Simulation summary

We ran DFT-PBEsol on tetragonal PbTiO3 (biaxially strained by +2% in the (100) plane) and found that its volume per atom is 13 Å^3/atom. Experiment gives unstrained PbTiO3 (P4mm) a volume of 12.66 Å³/atom (90 K, diffraction).

When Ta5Rh (P4/mmm) (biaxially strained by -2% in the (001) plane) is calculated with DFT (r2SCAN) (remark: without LO-TO splitting), the top zone-centre optical mode is 196 cm^-1.

We ran LDA (VWN) on chalcopyrite AgAlS2 and found that its calculated smallest direct gap is 1.771 eV. As measured, it has a band gap of 3.13 eV (chalcopyrite).

We ran optB88-vdW on AuGaSe2 (R-3m) and found that its density of states within about 0.2 eV of the Fermi energy is 0.089 states/eV per atom.

When ScHfIrCu (F-43m) is calculated with DFT-PBEsol, the Debye temperature from elastic constants is 271.9 K.

We ran AM05 on Zn3Al (Cmmm) and found that its average Fermi velocity is 13.88 10⁵ m/s, its VRH shear modulus G is 44.31 GPa, its Hill-averaged Young's modulus is 117.8 GPa, its orientationally averaged unscreened plasma frequency is 11.03 eV, its direction-averaged ρλ is 6.212 10⁻¹⁶ Ω m² and its transverse sound velocity vt of the polycrystalline aggregate is 2.603 km s⁻¹.

When AlIn3S4 (Pm-3m) is calculated with PET-OMat-S (machine-learned potential) (remark: without LO-TO splitting), the top zone-centre optical mode is 194 cm^-1.

We ran HSEsol on TiCr5 (C2/m) and found that its density of states within about 0.2 eV of the Fermi energy is 0.446 states/eV per atom.